At the HSE06@PBE level, Na3Li3CdBr8 (C2/m) shows a calculated lowest direct bandgap of 4.503 eV.

Experiment gives MgZnO2 (alloy, P63mc) a band gap of 4.5 eV (film). At the HSE06@PBE level, MgZnO2 (Cm) shows a calculated lowest direct bandgap of 3.886 eV.